Computed values

Q: What does hybrid DFT (HSE06) give for Rb6Ag2OS (Fm-3m)?
A: The calculated bandgap energy is 1.52 eV.

Q: What does hybrid DFT (HSE06) give for LiLaTi2O6 (Pmc21)?
A: The calculated bandgap energy is 4.53 eV.

Q: What does hybrid DFT (HSE06) give for Ca2Zn2GeN4 (R-3m)?
A: The calculated bandgap energy is 1.50 eV.

Q: What does hybrid DFT (HSE06) give for RbAuO2 (Cmcm)?
A: The calculated bandgap energy is 3.36 eV.

Q: What does r²SCAN+U give for LaBiNi2O6 (P21/m)?
A: The calculated bandgap energy is 0.61 eV.

Q: What does DFT (r2SCAN) give for U3Ni4Ge4 (Immm)?
A: The calculated bandgap energy is 0.00 eV.

Task: estimate the hybrid DFT (HSE06) result for TlBiPo2 (P63/mmc).
Answer: calculated bandgap energy 0.42 eV

Q: What does hybrid DFT (HSE06) give for Cu2AlBS4 (I-4)?
A: The calculated bandgap energy is 3.00 eV.

Task: estimate the DFT (PBE) result for RbSbSiS4 (P21).
Answer: calculated bandgap energy 2.18 eV

Q: What does hybrid DFT (HSE06) give for BaAgP7 (P-1)?
A: The calculated bandgap energy is 2.40 eV.

Task: estimate the DFT (PBE) result for Sc4Zr3As3 (P63mc).
Answer: calculated bandgap energy 0.00 eV

When SrBi2O6 (P-31m) is measured, the optical gap is 2.0 eV (diffuse reflectance).
Task: estimate the r²SCANh result for SrBi2O6 (P-31m).
Answer: calculated bandgap energy 2.67 eV

Q: What does hybrid DFT (HSE06) give for Ti3Ni4Sb4 (I-42m)?
A: The calculated bandgap energy is 0.82 eV.

Q: What does r²SCAN+rVV10 give for MgVI4 (R-3m)?
A: The calculated bandgap energy is 2.09 eV.

Q: What does r²SCAN+rVV10 give for ScTi6Cl16 (P-3m1)?
A: The calculated bandgap energy is 0.00 eV.

Task: estimate the hybrid DFT (HSE06) result for Cs3AgTeSe (R3c).
Answer: calculated bandgap energy 2.69 eV

Task: estimate the r²SCAN+rVV10 result for RhSb2 (P21/c) (NM calculation).
Answer: calculated bandgap energy 0.06 eV

Task: estimate the HSEsol result for KGaI4 (P21/c).
Answer: calculated bandgap energy 3.74 eV

As measured, Cd(OH)2 (P-3m1) has a band gap of 4.45 eV (nanostructure, 40 nm, optical absorption).
Task: estimate the hybrid DFT (HSE06) result for Cd(OH)2 (Cmc21).
Answer: calculated bandgap energy 3.24 eV

Task: estimate the r²SCAN+D4 result for SiICl2 (C2/m).
Answer: calculated bandgap energy 3.97 eV

Task: estimate the r²SCAN+U result for ZrVO4 (Cmmm).
Answer: calculated bandgap energy 1.15 eV

Task: estimate the optB86b-vdW result for PdPtI4 (P-1).
Answer: calculated bandgap energy 0.47 eV

As measured, PdS (P42/m) has a band gap of 1.6 eV (approximate, n-type).
Q: What does DFT (r2SCAN) give for vysotskite (PdS)?
A: The calculated bandgap energy is 0.17 eV.

Q: What does DFT (r2SCAN) give for KInF4 (Cmc21)?
A: The calculated bandgap energy is 5.14 eV.